According to MACE-MPA-0 (machine-learned potential), HfZrMg10 (C2/m, no. 12) has a highest zone-centre vibration of the computed cell of 235.5 cm⁻¹ and an energy of mixing from HfMg5 and ZrMg5 in the Cmmm structure of -0.244 meV/atom.
According to DFT-r2SCAN, ScBiO4 (Cmmm, no. 65) has a density of 6.779 g/cm³, a mean distance to the nearest neighbour of 2.095 Å, a lattice constant a of 6.751 Å, a lattice constant b of 7.005 Å, a lattice constant c of 3.293 Å and a mean distance from the Sc site to its 6 nearest neighbours of 2.115 Å.
At the DFT-r2SCAN level, Cd3In2GaP3Se3 (Cm, no. 8) shows a volume of 26.0 Å³ per atom.
At the SG4 level, TaNb2AsBi2 (Imm2, no. 44) shows a volume of 20.6 Å³ per atom.
In experiments on SrF2 (Fm-3m), the volume is 16.26 Å³/atom (diffraction). According to DFT-PBEsol, cubic strontium fluoride (Fm-3m, no. 225) has a volume of 16.0 Å³ per atom.
At the DFT-r2SCAN level, BeZr (Cmcm) shows an energy of formation of -0.09 eV per atom.
At the DFT-PBEsol level, Ba2TlSbO6 (I4/m) shows a lowest optical phonon at the zone centre (negative if imaginary) of 24.18 cm⁻¹.
According to DFT-PBEsol, CoCrO3 (R-3) has an energy of formation of -1.53 eV per atom.
According to PET-MAD-S 1.6+D3(BJ) (machine-learned potential), Mg2Zn3Se4Te (Imm2) has an energy of formation of -1.01 eV per atom.
Experiment gives ScCuS2 (P3m1) a smallest direct gap of 2.3 eV (optical absorption). According to GW (G0W0 from r²SCAN), ScCuS2 (P-421m, no. 113) has a theoretical smallest direct gap of 1.710 eV.
At the DFT-PBEsol level, GaAl5N6 (P3m1, no. 156) (uniaxially strained by -1% along [0001]) shows a volume of 10.6 Å³ per atom.
Experiment gives ZnWO4 (wolframite, P2/c) a = 4.68, b = 5.712, c = 4.933 Å (powder x-ray diffraction, on the paper's own axes). Experiment gives unstrained ZnWO4 (P2/c) a density of 7.8 g/cm³ (experimental density). According to DFT-r2SCAN, ZnWO4 (P2/c) (-1.2% uniaxial strain along [001]) has a lattice constant a of 4.694 Å, a lattice constant b of 5.752 Å, a lattice constant c of 4.854 Å, a density of 7.938 g/cm³, a mean distance to the nearest neighbour of 1.865 Å and a shortest distance from W to its first shell of neighbours of 1.790 Å.
At the HISS+SOC level, La3CoSn (Pm-3m, no. 221) (+1.6% equibiaxial strain in (111), other strain components zero) shows a theoretical band gap of 0.00 eV.
According to DFT-PBEsol, Al3PAs2 (Pmm2) has a lowest optical phonon at the zone centre (negative if imaginary) of 68.45 cm⁻¹.
According to DFT-r2SCAN, In2GeS (I-42d, no. 122) has a volume of 27.8 Å³ per atom.
In the lab, MgZn2O3 (alloy, P63mc) shows a band gap of 3.99 eV (film, optical transmission). According to r²SCANh, MgZn2O3 (P3m1, no. 156) ((0001) biaxial strain, ε = +3%) has a theoretical smallest direct gap of 2.571 eV.
According to DFT (LDA), B2Cl3I3 (Pm, no. 6) has a mean electron mass of 2.91 electron masses.
At the DFT-r2SCAN level, MnFeAl2 (P4/mmm) (-1% biaxial strain in the (100) plane) shows a density of states within about 0.2 eV of the Fermi level of 0.545 states/eV per atom, a mean Fermi velocity of 4.550 10⁵ m/s, a spin polarisation near the Fermi level of -33.45 %, a largest spin moment on one atom of 3.418 μB, an energy relative to the unstrained cell of -11.18 meV/atom and a mean in-plane stress, positive in tension of 4.225 GPa.
Measurements on unstrained RhSn2 (C16, I4/mcm) find a band gap of 0 eV (a metal, no gap). According to DFT-HSE06, RhSn2 (Fm-3m, no. 225) (+2% equibiaxial strain in (001), other strain components zero) has a theoretical band gap of 0.00 eV.
At the DFT-r2SCAN level, CaCdHgF6 (Imm2, no. 44) shows a volume of 13.6 Å³ per atom.
In experiments on Pd2In (Pnma), the formation enthalpy is -181.2 kJ/mol (powder, 320 K, liquid-tin solution calorimetry). At the DFT-HSE06 level, Pd2In (Fd-3m, no. 227) (remark: doubtful: it includes the strain energy of another functional's geometry) shows an energy of formation of -0.34 eV per atom.
According to MS1, Mg4P6As12S (I-43m, no. 217) has an energy of formation of 0.00 eV per atom.
According to DFT-PBEsol, Rh2Cu3 (I4/mmm, no. 139) (at p = 4 GPa) (remark: doubtful) has a net moment of 0.13 μB per atom.
According to DFT-r2SCAN, AlYGaSn (Pmmm, no. 47) has an energy of formation of -0.45 eV per atom.
At the DFT-PBEsol level, Ti5TaAu2 (P-4m2, no. 115) shows a resistivity at 300 K of 27.7 μΩ cm.
In the lab, Mn3N2 (I4/mmm) shows an ordered moment of 3.4 μB (for Mn, 11 K, neutron powder diffraction). At the r²SCAN+rVV10 level, eta-Mn3N2 (I4/mmm) shows a density of states within about 0.4 eV of the Fermi level of 0.318 states/eV per atom and a largest spin moment on one atom of 3.503 μB.
At the OFR2 level, CaLaPd2As2 (P-3m1, no. 164) shows a theoretical band gap of 0.00 eV.
According to DFT-PBEsol, ZrHf2Ru (P4mm, no. 99) has a lowest optical phonon at the zone centre (negative if imaginary) of 97.93 cm⁻¹, a resistivity from phonons at 300 K (in the basal plane) of 27.80 μΩ cm, a resistivity from phonons at 300 K (along c) of 47.42 μΩ cm, an electron-phonon coupling constant λ of 0.682 and an electrons' mean free path at 300 K of 3.423 nm.
At the r²SCAN+rVV10 level, TiNi2Pt2 (C2/m) shows a volume of 13.2 Å³ per atom.
Experimentally, Pb3O4 (red lead, P42/mbc) has a band gap of 2.14 eV. According to DFT-r2SCAN, lead(II,IV) oxide (P21/c, no. 14) has a theoretical band gap of 2.43 eV.
In the lab, unstrained Li3VO4 (Pmn21) shows an optical gap of 3.87 eV (single crystal, UV-visible transmission edge). According to DFT (LDA), Li3VO4 (C2/m) (on the lattice of Li3TaO4) has a theoretical band gap of 1.17 eV.
At the rVV10 level, Hg3Ga3Te2SeI3 (P31m, no. 157) shows a hole mass (harmonic mean over directions) of 0.297 m_e, a shear modulus (Hill average) of 12.26 GPa, a Young's modulus (Hill average) of 31.53 GPa, a highest zone-centre vibration of the computed cell of 234.7 cm⁻¹, an energy of mixing from HgGaTeI and HgGaSeI in the P3m1 structure of -0.450 meV/atom and a Poisson's ratio (Hill average) of 0.285.